Simulation summary

cubic KBiSn2O6 (Fm-3m, No. 225) by r²SCAN → volume 13 Å³ per atom
rhombohedral ordered Ba0.5Sr0.5O (R-3m, No. 166) by rigid-ion Morse (force field) → volume 19 Å³ per atom
hexagonal TiSi3O8 (P-6m2, No. 187), ordered, space group P-6m2, 50% unlike pairs by MACE-MPA-0+D3(BJ) (machine-learned potential) → volume 19 Å³ per atom
rhombohedral CaCdF4 (R-3m, No. 166) by GGA-PBEsol → volume 13 Å³ per atom
hexagonal diamond Si (P63/mmc), -1.2% uniaxial strain along [1-100] by CHGNet 0.3.0 (machine-learned potential) → volume 20 Å³ per atom; vs observed: unstrained Si (Fd-3m): volume = 20.02 Å³/atom (diffraction)
trigonal CdBeSSe (P3m1, No. 156) by vdW-DF-cx → volume 21 Å³ per atom
cubic CuCd3 (Pm-3m, No. 221) by PET-OMat-S (machine-learned potential) → volume 19 Å³ per atom
HfVSiO6 (P3m1), at 10 GPa by CHGNet 0.3.0 (machine-learned potential) → volume 9 Å³ per atom